With CHGNet 0.3.0 (machine-learned potential), we obtain for Cr3O [P-31c] a volume of 10.0 A^3/atom. With PET-OMat-S (machine-learned potential), we obtain for NbAl [P-6m2] a volume of 17.5 A^3/atom. Calculations on Ge2C3 [R3m] with GFN1-xTB (tight binding) (remark: doubtful: it relaxed to a cell whose proportions differ from the given one's by over 8%) yield a volume of 11.4 A^3/atom. With DFT (r2SCAN), we obtain for NiPt [P-6m2] a volume of 13.4 A^3/atom. Calculations on EuCd2PSb [P3m1] with MACE-MPA-0 (machine-learned potential) yield a volume of 26.8 A^3/atom. Calculations on Pb2ZrSnO6 [Amm2] (+1% biaxial strain in the (001) plane) with DFT (PBEsol) yield a volume of 14.2 A^3/atom. Calculations on α-Si3N4 [P31c] (ε_[1-100] = +1.5%, uniaxial) with MACE-MPA-0+D3(BJ) (machine-learned potential) yield a volume of 10.5 A^3/atom. Measurements on unstrained Si3N4 (P31c) find a volume of 10.49 Å³/atom (diffraction). Calculations on HfGeO4 [I41/a] (-1.5% uniaxial strain along [100]) with PET-OMat-S (machine-learned potential) yield a volume of 10.5 A^3/atom. Measurements on unstrained HfGeO4 (I41/a) find a volume of 10.34 Å³/atom (diffraction). With PET-OMat-S (machine-learned potential), we obtain for Y5Al3N8 [C2/m] a volume of 13.0 A^3/atom. Calculations on SnSi3 [Imm2] with PET-OMat-S (machine-learned potential) yield a volume of 23.8 A^3/atom. Calculations on NbMo3S8 [Pmm2] (-1.2% isotropic strain within the (010) plane) with GFN1-xTB (tight binding) (remark: doubtful: it relaxed to a cell whose proportions differ from the given one's by over 8%) yield a volume of 17.0 A^3/atom. With MS2, we obtain for ZrGeO4 [Pmn21] a volume of 11.2 A^3/atom. Experiment gives ZrGeO4 (I41/a) a volume of 10.41 Å³/atom (diffraction).